## dimorphite (tetraarsenic trisulfide)
rVV10 results
atomic volume: 26.3 A^3/atom
measured: volume = 26.08 Å³/atom (diffraction)

## BaHo2CuO5 (space group Pnma)
B3LYP results
a: 12.214 Å
lattice constant b: 5.687 Å
c: 7.238 Å
measured: a = 12.182, b = 5.663, c = 7.134 Å (diffraction, on the paper's own axes)

## BaCuSF (barium copper sulfur fluoride) (space group P4/nmm, no. 129)
r2SCANh results
a: 4.098 Å
c: 9.049 Å
measured: a = 4.123, c = 9.033 Å

## hexagonal Sc3In (space group P63/mmc, no. 194)
HSE06 hybrid DFT results
net magnetic moment μ: 0.46 μ_B/atom
measured: saturation moment per atom = 0.038 μB (approximate)

## cubic BTO
HSEsol results
a: 3.946 Å
measured: a = 4.012 Å (cubic perovskite, above 200 C)

## CaC2-type lutetium dicarbide (space group I4/mmm, no. 139)
r2SCANh results
atomic volume: 12.7 A^3/atom

## Rb3Sb2Br9 (space group P-3m1, no. 164), geometry from r2SCAN plus rVV10 nonlocal correlation
r2SCAN+rVV10 with independent particles and HSE06's gap, where absorption reaches 1 per μm results
computed optical energy gap: 2.37 eV
measured: optical gap = 2.48 eV (at an unstated temperature)

## zincblende zinc(II) selenide
optB86b-vdW results
computed minimum direct band gap: 1.14 eV
measured: band gap = 2.7 eV (p-type)

## HfRh (space group Pm-3m, no. 221)
r2SCAN meta-GGA results
formation energy per atom: -0.89 eV/atom
measured: formation enthalpy = -191.6 kJ/mol (experimental value quoted from Topor and Kleppa)

## wurtz-kesterite Li2ZnSnSe4
HSE06 hybrid DFT results
atomic volume: 25.0 A^3/atom
measured: volume = 24.45 Å³/atom (296 K, diffraction)

## IrO2 (space group P42/mnm)
r2SCAN+D4 results
a: 4.477 Å
c: 3.159 Å
measured: a = 4.49, c = 3.14 Å (rutile)

## chalcopyrite-type ZGP
r2SCAN meta-GGA results
static dielectric constant ε0: 12.2
measured: static permittivity = 11.48 (chalcopyrite)

## Li2SO4·H2O (space group P21, no. 4), structure from r2SCAN relaxation
G0W0 from r2SCAN results
computed minimum direct band gap: 9.76 eV

## Sr(NO3)2 (space group Pa-3)
RPBE results
computed VBM–CBM gap: 3.77 eV

## orthorhombic perovskite NaOsO3
MS2 results
isotropic modulus of rigidity: 96.3 GPa
Young's modulus of a randomly oriented polycrystal: 242 GPa
isotropic Poisson's ratio: 0.257
C11: 292 GPa
C12: 74.9 GPa
C13: 150 GPa

## matlockite-type bismuth oxide iodide
r2SCAN, corrected for spin-orbit coupling results
computed VBM–CBM gap: 1.48 eV
measured: band gap = 1.71 eV (powder, optical absorption edge)